DFT results

* triclinic ordered Sr0.5Ca0.5Sb2 (space group P-1, no. 2), biaxially strained by +1% in the (001) plane, cell otherwise fixed: AM05 DOS near E_F (about ±0.4 eV) 0.318 states/eV per atom
* orthorhombic Ga4AlAs2Bi3 (space group Imm2, no. 44): r2SCAN meta-GGA (remark: metallic, and in good metals electrons carry most of the heat; the lattice part leaves out scattering by electrons, so may be too high) lowest ω_opt(Γ) (< 0 if imaginary) 35.85 1/cm, Tr(κ_L)/3 at 300 K 9.995 W/mK, κ_l,avg (300 K, no isotope scattering) 10.06 W/mK
* CuGaGe (space group F-43m): HISS DOS near E_F (about ±0.2 eV) 0.259 states/eV per atom, average band velocity magnitude at E_F 13.40 10⁵ m/s
* Zr2GaN (space group C2/m): TM DOS near E_F (about ±0.4 eV) 0.371 states/eV per atom
* rhombohedral RbKPtH2 (space group R3m, no. 160): MACE-MPA-0+D3(BJ) (machine-learned potential) Hill-averaged shear modulus G_H 5.30 GPa, E_VRH 14.61 GPa, elastic tensor component C11 24.14 GPa, elastic tensor component C12 16.54 GPa, elastic tensor component C13 15.51 GPa, elastic tensor component C33 41.24 GPa
* trigonal BaSrPd2P2 (space group P-3m1, no. 164): DFT-LDA cell volume per atom 22.0 A^3/atom
* rhombohedral Na2SrPbCl6 (space group R3, no. 146), +1.12% [11-20]/[1-100] shear strain: r2SCAN meta-GGA (remark: without LO-TO splitting) highest optical phonon frequency at Γ 220 1/cm
* rhombohedral ordered Sn0.5Ge2.5Nb2 (space group R3m, no. 160): GGA-PBEsol (remark: without LO-TO splitting) highest optical phonon frequency at Γ 261 1/cm
* cubic Sc2GeSe4 (space group Fd-3m, no. 227): r2SCAN meta-GGA cell parameter a 11.30 Å, volumetric mass density 4.399 g/cc, mean NN distance 2.666 Å
* triclinic GaPOS3 (space group P1, no. 1): r2SCAN meta-GGA maximum first-shell S–neighbour separation r_max 2.286 Å
* half-Heusler TaIrGe: GGA-PBEsol formation energy from the elements -0.59 eV/atom
* MoPt2-type VPt2 (space group Immm, no. 71): r2SCAN meta-GGA cell volume per atom 14.4 A^3/atom; vs lab value: volume 14.39 Å³/atom (diffraction)
* orthorhombic CsHO (space group Cmc2_1, no. 36), biaxially strained by +3% in the (001) plane, cell otherwise fixed: r²SCAN+D3(BJ) ΔE vs. the undeformed cell 4.823 meV per atom, ⟨σ_∥⟩ (tension positive) 1.291 GPa
* tetragonal Hf2Nb2N3 (space group I4/mmm, no. 139): HSE06 hybrid DFT calculated bandgap energy 0.00 eV
* tetragonal Rh2Ni2AsP (space group P4mm, no. 99): GGA-PBEsol (ρλ)_ab 26.34 10⁻¹⁶ Ω m², c-axis resistivity–mean free path product 38.95 10⁻¹⁶ Ω m², ν_VRH 0.340, aggregate compressional wave velocity V_P 5.952 km/s, v_t (polycrystal) 2.931 km/s, θ_D from the mean sound velocity 424.7 K
* orthorhombic Al5Sb3O3 (space group Pmm2, no. 25): SCAN DOS near E_F (about ±0.4 eV) 0.093 states/eV per atom
* rhombohedral Cs4BeAs2 (space group R-3m, no. 166): GGA-PBEsol θ_D from the mean sound velocity 123.2 K
* tetragonal PbSn4SeTe4 (space group I4/mmm, no. 139): GGA-PBEsol (remark: without LO-TO splitting) highest optical phonon frequency at Γ 119 1/cm
* orthorhombic ordered CdSe0.6Te0.4 (space group Immm, no. 71): HSE06 hybrid DFT calculated bandgap energy 0.00 eV; vs lab value: CdSe0.6Te0.4 (hexagonal, P63mc): band gap 1.55 eV (film, optical absorption)
* tetragonal Ag2La3In (space group P4/mmm, no. 123), in the unit cell of Mg2La3In: r2SCAN meta-GGA (remark: doubtful: the average over energy may be far from the value at the Fermi level itself, and can even change the other way) DOS near E_F (about ±0.2 eV) 1.026 states/eV per atom
* tetragonal potassium metaniobate, ε_[001] = -1.5%, uniaxial: PET-MAD-S 1.6 (machine-learned potential) lowest ω_opt(Γ) (< 0 if imaginary) -146.5 1/cm
* LuLiO2 (space group P63/mmc): SevenNet-l3i5 (machine-learned potential) cell volume per atom 14.3 A^3/atom
* rhombohedral ZnPb4S2Te3 (space group R3m, no. 160): r2SCAN meta-GGA effective mass of electrons 0.79 m0
* triclinic BiSb3Ge2O10 (space group P1, no. 1): r²SCAN+D3(BJ) ⟨ε_∞⟩ 4.512, static refractive index n(0) averaged over directions 2.124
* cubic Ti6InSn (space group Pm-3, no. 200): r2SCAN meta-GGA calculated bandgap energy 0.00 eV
* trigonal MgBeSbH (space group P3m1, no. 156): r2SCAN meta-GGA cell volume per atom 15.5 A^3/atom
* rhombohedral MgAl2HfO6 (space group R3, no. 146): HSE06 hybrid DFT calculated lowest direct bandgap 6.964 eV
* monoclinic ordered Sn0.25Ge0.125Si0.625 (space group Pm, no. 6): HSE06 hybrid DFT calculated bandgap energy 0.43 eV
* tetragonal TaWGeSi3 (space group P4mm, no. 99), +0.8% biaxial strain parallel to (100): r2SCAN meta-GGA DOS near E_F (about ±0.2 eV) 0.219 states/eV per atom, ΔE vs. the undeformed cell 2.087 meV per atom, ⟨σ_∥⟩ (tension positive) 3.055 GPa
* trigonal Pd3Mg2In (space group P-3m1, no. 164): r2SCAN meta-GGA calculated bandgap energy 0.00 eV
* tetragonal TaSi2 (tantalum disilicide) (space group P4/nmm, no. 129), in the unit cell of TaGe2: r2SCAN meta-GGA mean NN distance 2.637 Å, mean distance between the Si site and its first-shell neighbors 2.725 Å
* half-Heusler YNiBi, pressurized to 4 GPa: GGA-PBEsol (remark: doubtful: the gap is so narrow that the bands may be inverted) effective mass of electrons 0.69 m0